| compound | symmetry | case | measured | theory | remark | ω_max(Γ) [cm-1] |
|---|---|---|---|---|---|---|
| Sn2Ge3Si3 | R3m | - | - | PBEsol | without LO-TO splitting | 418 |
| chalcopyrite cadmium germanium arsenide | - | -1.5% uniaxial strain along [110] | CdGeAs2 (I-42d): highest zone-centre phonon = 274 cm⁻¹ (at room temperature, by Raman scattering, on a slice of an ingot) | GAM | without LO-TO splitting | 236 |
| BaCu2GeS4 | P3121 | - | - | r²SCAN+D3(BJ)-ATM | without LO-TO splitting | 395 |
| spinel titanium disulfide | - | - | - | GFN1-xTB (tight binding) | without LO-TO splitting | 334 |
| BeZn4SeTe4 | Imm2 | -1.5% biaxial strain in the (001) plane | - | PBEsol | without LO-TO splitting | 458 |
| GeSi3 | P-6m2 | - | Si0.75Ge0.25 (diamond-type random alloy, Fd-3m): highest zone-centre phonon = 502 cm⁻¹ (film, 300 K, Raman scattering) | PBEsol | without LO-TO splitting | 491 |
| double perovskite Ba2LuSbO6 | - | - | - | PBEsol | without LO-TO splitting | 746 |
| YScCu2Ge2 | P3m1 | on the lattice of YScAu2Ge2 | - | PBEsol | without LO-TO splitting | 224 |
| TaBSe | R-3m | - | - | HSE06+D3(BJ) | without LO-TO splitting | 710 |
| lead titanate | P21/m | - | PbTiO3 (tetragonal perovskite, P4mm): highest zone-centre phonon = 626.8 cm⁻¹ (ceramic, 300 K, unpolarised Raman) | PBEsol | without LO-TO splitting | 797 |
| MgScCu3Ag | R3m | - | - | r2SCAN | without LO-TO splitting | 287 |
| TlLiCa3O4 | Cm | - | - | r2SCAN | without LO-TO splitting | 547 |
| Gd2Mn2Si5Ge | Amm2 | - | - | PET-OMat-S (machine-learned potential) | without LO-TO splitting | 433 |
| Ti2WAl5 | Pmm2 | - | - | PBEsol | without LO-TO splitting | 366 |
| Na2CdSiSe4 | I-4 | - | - | PBEsol | without LO-TO splitting | 412 |
| NbVO5 | Pmn21 | +2.4% biaxial strain in the (001) plane, other dimensions held | - | r2SCAN | without LO-TO splitting | 998 |
| Pb6SiO8 | F-43m | - | - | MACE-MPA-0 (machine-learned potential) | without LO-TO splitting | 790 |
| CrGe2 | I4/mmm | on the lattice of CrSi2 | - | HSE06 | without LO-TO splitting | 378 |
| SrGeNb2O8 | C2/m | - | - | PBEsol | without LO-TO splitting | 900 |
| gamma-indium monoselenide | - | +2.25% shear strain between [1-100] and [11-20] | unstrained InSe (gamma (layered), R3m): highest zone-centre phonon = 227 cm⁻¹ (Raman) | LDA | without LO-TO splitting | 230 |
| GaAl3AsSb3 | R3m | +3% uniaxial strain along [1-100] | - | PET-OMat-S+D3(BJ) (machine-learned potential) | without LO-TO splitting | 357 |
| Zn3Al2S5Se | R3 | -1.5% biaxial strain in the (0001) plane | - | PBEsol | without LO-TO splitting | 434 |
| Hf2TiSe3S3 | P1 | at 4.5 GPa | - | rVV10 | without LO-TO splitting | 322 |
| Cd2Zn3Te5 | I-4m2 | +3.6% shear strain between [100] and [001] | - | PBEsol | without LO-TO splitting | 190 |
| CsRbK2ZnSb2 | R3m | - | - | LDA | without LO-TO splitting | 294 |
| LaZn2HgSi | I4mm | - | - | r2SCAN | without LO-TO splitting | 284 |
| KLaO2 | P63/mmc | - | - | HSE06 | without LO-TO splitting | 451 |
| CaInSiH | P3m1 | on the lattice of CaInGeH | - | LDA | without LO-TO splitting | 1215 |
| NiAs-type NbS | P63/mmc | +2% uniaxial strain along [1-100] | - | r2SCAN | without LO-TO splitting | 375 |
| GaAl5N6 | P3m1 | - | - | PBEsol | without LO-TO splitting | 850 |
| Ca3Sc2O6 | I4/mmm | - | - | vdW-DF2 | without LO-TO splitting | 684 |
| HfW2C2 | Immm | on the lattice of TiW2C2 | - | SevenNet-l3i5 (machine-learned potential) | without LO-TO splitting | 667 |